InBNAs (P-6m2) by r2SCAN+D3(BJ) → average volume per atom 18.3 Å³/atom
Pb3Ge2Te5 (R-3m), (10-10) biaxial strain, ε = +1% by PET-OMat-S (machine-learned potential) → average volume per atom 32.3 Å³/atom
FeN (Fm-3m) by GGA-PBE (remark: not the ground state) → average volume per atom 8.4 Å³/atom [experiment: FeN (F-43m): volume 9.99 Å³/atom (diffraction)]
CoNiSi4 (R-3m), (0001) biaxial strain, ε = +1% by GGA-PBEsol → average volume per atom 12.8 Å³/atom
Zr5Mn5Si6 (P31m) by GGA-PBE → average volume per atom 15.8 Å³/atom
FeCr2Se4 (C2/m) by MACE-MPA-0 (machine-learned potential) → average volume per atom 19.2 Å³/atom
Ta2Nb3C5 (Immm), -1.5% [100] uniaxial strain by revPBE → average volume per atom 11.3 Å³/atom
Ti2Ag (I4/mmm), +1.5% [110] uniaxial strain by PET-OMat-S (machine-learned potential) → average volume per atom 17.4 Å³/atom
cubic PbTiO3 by GGA-PBE → average volume per atom 12.5 Å³/atom [experiment: PbTiO3 (P4mm): volume 12.62 Å³/atom (298 K, diffraction)]
YSc2InN4 (Pmm2), (001) biaxial strain, ε = +2% by GGA-PBEsol → average volume per atom 12.7 Å³/atom
chalcopyrite ZnSnP2 (I-42d), +3% uniaxial strain along [001] by GGA-PBEsol → average volume per atom 22.5 Å³/atom
LuRh3Ni3P4 (P-6m2) by GGA-PBE → average volume per atom 13.4 Å³/atom
ReMn2Cu3Al6 (C2/m), +1.5% [001] uniaxial strain by PET-OMat-S (machine-learned potential) → average volume per atom 13.6 Å³/atom
Ga2PSb (R-3m) by MACE-MPA-0 (machine-learned potential) → average volume per atom 20.3 Å³/atom
PbMg2SeTe2 (Imm2), +2% [010] uniaxial strain by BLYP+D3 → average volume per atom 35.3 Å³/atom
MoCoSi4 (P4/mmm) by r2SCAN meta-GGA → average volume per atom 14.0 Å³/atom
ZrTiO4 (I-4m2) by DFT-LDA → average volume per atom 12.5 Å³/atom
ZnGeSi2N4 (I-4), -1% uniaxial strain along [001] by GGA-PBEsol → average volume per atom 11.1 Å³/atom
Hf3Nb2O10 (I4/mmm), (001) biaxial strain, ε = +1.2% by r2SCAN meta-GGA → average volume per atom 10.7 Å³/atom
α-Ta by r2SCAN meta-GGA → average volume per atom 18.1 Å³/atom [experiment: volume 18.01 Å³/atom (diffraction)]
WVSi2 (Pmm2), (010) biaxial strain, ε = +2.4% by r2SCAN+rVV10 → average volume per atom 14.1 Å³/atom
Zn2Ga3AlO8 (R-3m), (0001) biaxial strain, ε = +0.75% by GGA-PBEsol → average volume per atom 10.3 Å³/atom
MnGaSe2I (P2/m) by GGA-PBEsol (remark: not the ground state) → average volume per atom 25.5 Å³/atom
MnV2SnO6 (P2_1/m) by PBE+U → average volume per atom 11.1 Å³/atom